TaZr$_{5}$ (space group P$\bar{6}$2m) / PBEsol / V/N 21.6 A^3/atom
Fe$_{3}$Ta$_{2}$Zr (space group P4/mmm) / EAM (force field) / V/N 14.4 A^3/atom
C$_{7}$H$_{7}$NO$_{3}$S (space group P$\bar{1}$) / r2SCAN+D4 / V/N 9.8 A^3/atom [experiment: volume 10.10 Å³/atom (120 K, diffraction)]
CoGaAl (space group P42/mmc) / r2SCAN / V/N 14.5 A^3/atom